With r2SCAN+rVV10, we obtain for InBr (indium(I) bromide) (Cmcm) a theoretical direct band gap of 1.42 eV. As measured, it has a smallest direct gap of 2.33 eV (2 K, polarised reflection).
With DFT (r2SCAN), we obtain for Ga₃Sc₅ (I4/mcm) (nonmagnetic calculation) a formation energy from the elements of -0.59 eV atom⁻¹. As measured, Ga3Sc5 (P63/mcm) has a formation enthalpy of -475 kJ/mol (give or take 0.021, by high-temperature direct synthesis calorimetry).
With hybrid DFT (HSE06), we obtain for CrFe₃O₆ (Pc) a theoretical Eg of 3.24 eV.
Calculations on scheelite calcium chromate with DFT (r2SCAN) yield a formation energy from the elements of -2.50 eV atom⁻¹. Experiment gives CaCrO4 (I41/amd) a formation enthalpy of -1379 kJ/mol (298.15 K).
With DFT (r2SCAN), we obtain for FeCr(BO3)2 (R-3) a net magnetization of 0.20 Bohr magnetons per atom.
With DFT (PBE), we obtain for Ir₂UAs₂ (P4/nmm) a density ρ of 14.15 g/cc, an energy relative to competing phases of 198 meV/atom, a cohesive energy Ec of 5.78 eV atom⁻¹ and a D(EF) of 1.44 per eV per atom.
Calculations on Li₄SiO₄ (tetralithium orthosilicate) (I4̄2m) with DFT (r2SCAN) yield a density ρ of 2.41 g/cc, an energy relative to competing phases of 48 meV/atom and a cohesive energy Ec of 4.99 eV atom⁻¹. When Li4SiO4 (orthorhombic) is measured, the density is 2.33 g/cm³.
Calculations on tetragonal lutetium pyrogermanate with DFT (r2SCAN) yield a density ρ of 7.29 g/cc, an energy relative to competing phases of 18 meV/atom and a cohesive energy Ec of 6.12 eV atom⁻¹.